First-principles data

A (100)-oriented surface of A15 V3Sb in Pm-3n was studied in r2SCAN, where its work function equals 3.86 eV.

Within G0W0@r2SCAN, Ca3Al2Si3O12 in Ia-3d (start: r²SCAN) is found to have a least direct gap by G0W0 from r2SCAN of 8.63 eV and an excess of the least direct gap over the band gap by G0W0 from r2SCAN of 0.00 eV.

Within r2SCAN, a (20-1)-oriented surface of monoclinic Pd5Se2 in C2/c is found to have a surface energy of 0.71 J/m2.

tetragonal CuMg2GaSe4 in I-42m was studied in Boltzmann equation in r2SCAN, where its share of the lattice thermal conductivity that is tunnelling between modes at 300 K by the Boltzmann equation in r2SCAN equals 2.00 %, its ratio of the lattice thermal conductivity in r2SCAN at 300 K in the best direction to that in the worst equals 1.08, its lattice thermal conductivity in r2SCAN at 300 K in the worst direction equals 5.49 W/(m K), its mean width of the phonons, as a share of their frequency, in r2SCAN at 300 K equals 1.6 % and its mean lattice thermal conductivity at 300 K by the Boltzmann equation in r2SCAN equals 5.77 W/(m K).

CdIn2SnAs4 in I-42m was studied in r2SCAN+rVV10, where its net moment equals 0.00 μB/atom.

Within HSEsol, Ba2GeP2 in P21/c is found to have a net moment of 0.00 μB/atom.

Within r2SCAN, GaAl3O6 in R-3 is found to have a volume of 8.8 Å³/atom.

Within r2SCAN, orthorhombic Sc4GaS3 in Cmmm is found to have an energy of formation of -1.73 eV/atom.

Within r2SCAN, olivine-type NaGdGeO4 (remark: without scattering by spins) is found to have a lattice thermal conductivity along a at 300 K by the Boltzmann equation in r2SCAN of 3.14 W/(m K), a lattice thermal conductivity along b at 300 K by the Boltzmann equation in r2SCAN of 4.78 W/(m K), a lattice thermal conductivity along c at 300 K by the Boltzmann equation in r2SCAN of 3.63 W/(m K), a mean lattice thermal conductivity with one isotope of each element at 300 K by the Boltzmann equation in r2SCAN of 3.89 W/(m K) and a lattice thermal conductivity in its best direction at 300 K by the Boltzmann equation in r2SCAN of 4.78 W/(m K).

Within r2SCAN, orthorhombic Fe3B is found to have an energy of formation of -0.16 eV/atom.

In the lab, GdNi (Cmcm) shows a saturation moment per atom of 3.6 μB (orthorhombic CrB type, earlier magnetization measurement). orthorhombic GdNi in Cmcm was studied in r2SCAN, where its net moment equals 3.72 μB/atom.

Within r2SCAN, a (0001)-oriented surface of trigonal YIr2O6 in P-31m is found to have a surface energy of 1.02 J/m2.

The (11-20) surface of NiGeO3 in R3c was studied in r2SCAN+U, where its surface energy equals 1.64 J/m2.

hexagonal DyFe4B in P6/mmm was studied in r2SCAN, where its bulk modulus equals 153 GPa.

Within Boltzmann equation in the hybrid HSE06, rhombohedral MgZnTi2O6 in R3 is found to have a share of the lattice thermal conductivity that is tunnelling between modes at 300 K by the Boltzmann equation in HSE06 of 10.00 %, a ratio of the best direction's lattice thermal conductivity to the worst's at 300 K by the Boltzmann equation in HSE06 of 1.18, a lattice thermal conductivity in its worst direction at 300 K by the Boltzmann equation in HSE06 of 5.30 W/(m K), a mean width of the phonons, as a share of their frequency, at 300 K by the Boltzmann equation in HSE06 of 2.80 % and a mean lattice thermal conductivity in HSE06 at 300 K of 5.93 W/(m K).

Within r2SCAN, hexagonal Sr3IrN3 in P6_3/m is found to have a net moment of 0.13 μB/atom.

Within r2SCAN+rVV10, orthorhombic Er2ZnGe4 in Amm2 is found to have a density of 8.40 g/cm³, an energy above competing phases of 86 meV/atom and a states at Fermi level of 0.28 per eV per atom.

Rb2NiAuO4 in Amm2 was studied in r2SCAN, where its shear modulus equals 15 GPa and its Young's modulus equals 39 GPa.

SrCeSi4 in I-4m2 was studied in r2SCAN (remark: the magnetic order is undecided), where its net moment equals 0.00 μB/atom.

Experimentally, Mg0.25Zn0.75S (alloy, P63mc) has a band gap of 3.95 eV (film, 300 K, optical transmission). cubic ordered Mg0.25Zn0.75S in P-43m was studied in HSE06, where its theoretical least direct gap equals 3.62 eV.

orthorhombic AcPt2In4 in Pnma was studied in r2SCAN, where its spin polarisation of the current, negative for the minority spin equals 0.00 %, its lowest plasma frequency of any direction equals 2.46 eV, its highest plasma frequency of any direction equals 5.51 eV, its resistivity times mean free path equals 20.8 10⁻¹⁶ Ω m², its resistivity times mean free path, along the best axis equals 11.1 10⁻¹⁶ Ω m² and its resistivity times mean free path, along the worst axis equals 45.2 10⁻¹⁶ Ω m².

In experiments on Ag2SiO3 (P212121), the volume is 13.35 Å³/atom (diffraction). Within PBEsol, orthorhombic Ag2SiO3 in P2_12_12_1 is found to have a volume of 13.2 Å³/atom.

Within r2SCAN, tetragonal DyPaO4 in P4/mmm (remark: 4f moments left out) is found to have a net moment of 0.00 μB/atom.

The (111) surface of Heusler Pd2ZrAl in Fm-3m was studied in r2SCAN, where its work function equals 4.59 eV.

orthorhombic La4CO3 in Cmmm was studied in r2SCAN+rVV10, where its energy of formation equals -2.45 eV/atom.

Hf2Nb2C3 in R-3m was studied in r2SCAN, where its density equals 10.40 g/cm³, its energy above competing phases equals 8 meV/atom, its cohesive energy equals 7.80 eV/atom and its states at Fermi level equals 0.24 per eV per atom.

Experimentally, Fe3Si (cubic, Fm-3m) has a density of 7.23 g/cm³. Within r2SCAN, Fe3Si in Pm-3n is found to have a density of 6.99 g/cm³, an energy above competing phases of -28 meV/atom, a cohesive energy of 4.88 eV/atom and a states at Fermi level of 0.39 per eV per atom.

Within r2SCAN+rVV10, harmonic, monoclinic SrPt2As2 in P2_1/c is found to have a lowest phonon among the waves that double the cell (negative if imaginary) by r2SCAN of 31 cm⁻¹, a highest phonon at Γ without the LO shift by r2SCAN of 232 cm⁻¹, a lowest optical phonon at Γ (negative if imaginary) by r2SCAN of 45 cm⁻¹, a mean phonon frequency by r2SCAN of 125 cm⁻¹, a zero-point energy by r2SCAN of 23.2 meV per atom and a ratio of the lowest phonon gap's upper edge to its lower by r2SCAN with dispersion forces (1 if there is no gap) of 1.

Within r2SCAN, trigonal Ba3Ga3TaSi2O14 in P321 is found to have a theoretical band gap of 4.51 eV.

Within r2SCAN+U, monoclinic Ni(BF4)F in C2/c is found to have an energy of formation of -2.72 eV/atom.

CaRhBi in Pnma was studied in PBEsol, where its shear modulus equals 26 GPa and its Young's modulus equals 70 GPa.

Within r2SCAN, tetragonal ordered Zr4.5Ti0.5In in P4/mmm is found to have a density of 6.84 g/cm³, an energy above competing phases of 31 meV/atom, a cohesive energy of 5.23 eV/atom and a states at Fermi level of 0.89 per eV per atom.